DFT results

intermetallic BaYBi (I4/mmm)
functional: r2SCAN meta-GGA
atomic volume: 38 Å³/atom

zirconium titanium nitride ZrTiN (C2/m), neutral native N interstitial, 36-site supercell, all Δμ = 0 relative to the elemental phases
functional: HSE06 hybrid DFT
remark: doubtful: it includes the strain energy of another functional's geometry
ΔEf: -3.7 eV

double perovskite NbCrSr₂O₆
functional: WC
remark: not the ground state
net magnetic moment μ: 0.3 μB per atom

Sr8MgIn2 (Immm)
functional: N12
electronic density of states near the Fermi level (within about 0.4 eV): 0.926 states/eV per atom

intermetallic Ta₃V₃CrGa (R3)
functional: DFT (PBEsol)
heat of formation: -0.1 eV/atom

copper chromium tantalum sulfide Cu₂Cr₃TaS₈ (P2/m), substitutional Cd impurity at the Cu site, 1 out of 4
functional: r2SCAN meta-GGA
remark: not the ground state
substitution energy: -0.3 eV

intermetallic Au₁₂CuIn₃ (P4/mmm), substitutional Sn impurity at the In site (site 1 of 2), 1 out of 6
functional: r²SCAN+SOC
remark: doubtful: it includes the strain energy of another functional's geometry
substitution energy: 0.7 eV

hafnium copper silicide Hf₃Cu₄Si₂ (P6̄2m), neutral Cu vacancy defect (9-fold site), 27-site supercell, all Δμ = 0 relative to the elemental phases
functional: r²SCAN+SOC
remark: doubtful: it includes the strain energy of another functional's geometry
ΔEf: 1.0 eV

CeU3B3C5 (Pmm2)
functional: DFT (PBEsol)
atomic volume: 12 Å³/atom

yttrium lead telluride Y₂PbTe₄ (C2/m), (001) surface plane, 13.6 Å thick
functional: HSE12+SOC
remark: doubtful: it includes the strain energy of another functional's geometry
surface energy per unit area: 0.7 J m-2

InGa4As4Sb (Imm2), Se substituting for Sb, 1 in 5
functional: PET-OMat-S (machine-learned potential)
substitution energy: -0.8 eV

intermetallic CaAgPb₂ (P4/nmm)
functional: BEEF-vdW
electronic density of states near the Fermi level (within about 0.4 eV): 0.490 states/eV per atom

intermetallic La₂Lu₂Co₂Sn₅ (Cm)
functional: HSE06 hybrid DFT
electronic density of states near the Fermi level (within about 0.4 eV): 0.443 states/eV per atom
mixing enthalpy with respect to C2/m Lu₄Co₂Sn₅ and C2/m La₄Co₂Sn₅: 21.96 meV atom⁻¹

scandium copper silver selenide Sc₃CuAg₂Se₆ (P3̄1m)
functional: DFT-LDA
remark: doubtful: the gap is so narrow that the bands may be inverted
harmonic average of the effective mass of holes over crystal directions: 0.222 m_e

BeZnS2 (P-4m2), Te substituting for S, 1 in 16
functional: HSE06 hybrid DFT
calculated widest DOS gap near the Fermi level EF: 3.503 eV
calculated E_LUMO − E_HOMO: 3.503 eV

Nb₃TiC₂N₂(100) surface (I4/mmm), 10.9 Å thick
functional: HISS
remark: doubtful: it includes the strain energy of another functional's geometry
surface energy per unit area: 1.5 J m-2

Gd2NCl3 (Pbcn), neutral Cl vacancy (4-fold site), 24-atom cell
functional: DD-RSH-CAM
calculated widest DOS gap near the Fermi level EF: 3.480 eV
calculated E_LUMO − E_HOMO: 1.078 eV
total magnetic moment per cell: 57 Bohr magnetons
maximum site-projected spin moment: 7.046 Bohr magnetons

Cd4Zn2S3Te3 (P3m1)
functional: HSE06 hybrid DFT
calculated widest DOS gap near the Fermi level EF: 0.992 eV
calculated E_LUMO − E_HOMO: 0.992 eV

wurtzite InN(101̄0) surface (P6₃mc), 6.1 Å thick
functional: r2SCAN meta-GGA
average nearest-neighbor distance: 2.072 Å
distance between the top and bottom atomic planes of the slab: 4.126 Å
smallest interatomic separation: 2.049 Å

WSSe (Pmma)
functional: DFT (PBEsol)
calculated min. direct gap: 1.313 eV
lab value: WSSe (alloy, P63/mmc): optical gap 1.77 eV (1 layer, micro-photoluminescence peak)

intermetallic Fe₅Al₃ (Im3̄m), substitutional Si impurity at the Al site, 1 out of 12
functional: DFT (PBEsol)
a: 5.617 Å
avg. dopant–NN distance (8 neighbors): 2.385 Å
lattice volume change on a per-atom basis: -0.758 %

barium titanium oxide Ba₃Ti₄O₉ (R3̄m), neutral Ba vacancy defect (9-fold site), 32-site supercell, all Δμ = 0 relative to the elemental phases
functional: r2SCAN meta-GGA
ΔEf: 1.5 eV

ordered Zr₀.₅Ti₀.₅Se₂ (P2/m)
functional: vdW-DF-cx
electronic density of states near the Fermi level (within about 0.4 eV): 0.262 states/eV per atom

hafnium niobium titanium carbide HfNbTi₃C₅ (I4mm), (110) surface plane, 8.8 Å thick
functional: HSE06 hybrid DFT
electronic density of states near the Fermi level (within about 0.2 eV): 0.167 states/eV per atom

potassium rubidium manganese fluoride KRbMnF₅ (Pmmm)
functional: optB88-vdW+U+SOC
maximum site-projected spin moment: 3.829 Bohr magnetons
largest absolute orbital contribution to an atom's magnetic moment: 0.035 Bohr magnetons

HgZn2S2Se (P3m1), Ag substituting for Hg, 1 in 4
functional: TASK
remark: doubtful: the moment doesn't fit the electron count, so bands are partly filled on this k-mesh
calculated widest DOS gap near the Fermi level EF: 1.727 eV
calculated E_LUMO − E_HOMO: 0.000 eV

Ag2S (P212121), (001) surface, 10.6 Å film
functional: SOGGA
VBM depth below vacuum: 5.3 eV

intermetallic MgPd₂Cu (I4/mmm), substitutional Au impurity at the Pd site (site 1 of 2), 1 out of 16
functional: BEEF-vdW
remark: doubtful: it includes the strain energy of another functional's geometry
substitution energy: 0.3 eV

ordered AgTe₀.₂₅Se₀.₂₅S₁.₅ (P1)
functional: DFT (PBEsol)
atomic volume: 22 Å³/atom

intermetallic Au₃Ag₃Al₂(101̄0) surface (P6̄2m), 6.3 Å thick
functional: PET-OMat-S (machine-learned potential)
surface energy per unit area: 0.9 J m-2

Sn₃Ge₂Si (Pmm2), substitutional Al impurity at the Si site (site 1 of 2), 1 out of 4
functional: HSE06 hybrid DFT
substitution energy: -0.1 eV

zirconium manganese gallium germanide ZrMn₆GaGe₅ (P6̄m2), substitutional Al impurity at the Ge site (site 4 of 4), 1 out of 15
functional: r2SCAN meta-GGA
electronic density of states near the Fermi level (within about 0.4 eV): 0.470 states/eV per atom
spin polarisation near the Fermi level: -22.06 %
total magnetic moment per cell: 39.36 Bohr magnetons
maximum site-projected spin moment: 2.571 Bohr magnetons